Simulation summary

## SbGaSe2Te (space group P3m1)
LDA results
volume: 24.8 Å³ per atom

## Ga4AlP2Sb3 (space group R3m)
PET-OMat-S (machine-learned potential) results
shear modulus (Hill average): 31.41 GPa
Young's modulus (Hill average): 78.65 GPa
elastic constant C11: 97.71 GPa
elastic constant C12: 33.45 GPa
elastic constant C13: 25.00 GPa
elastic constant C33: 113.7 GPa

## MnP-type iron(III) phosphide
PBEsol results
longest distance from Fe to its first shell of neighbours: 2.316 Å

## Sn2CdZnO4 (space group Pm)
HSE06@PBE results
computed smallest direct gap: 1.609 eV

## Ti4SiC (space group Imma)
r²SCAN results
remark: doubtful: it includes the strain energy of another functional's geometry
formation energy: -0.34 eV per atom

## In4GaAl2P7 (space group R3m), [0001] axis strained uniaxially by -2%
PBEsol results
hole mass (harmonic mean over directions): 0.222 m_e
energy relative to the unstrained cell: 3.646 meV/atom
uniaxial stress, positive in tension: -2.477 GPa

## Si3C (space group P2_1/m)
r²SCAN results
computed band gap: 0.00 eV

## potassium bromide (KBr) (space group F-43m)
BLYP results
volume: 53.9 Å³ per atom
experimental value: KBr (Fm-3m): volume = 35.94 Å³/atom (diffraction)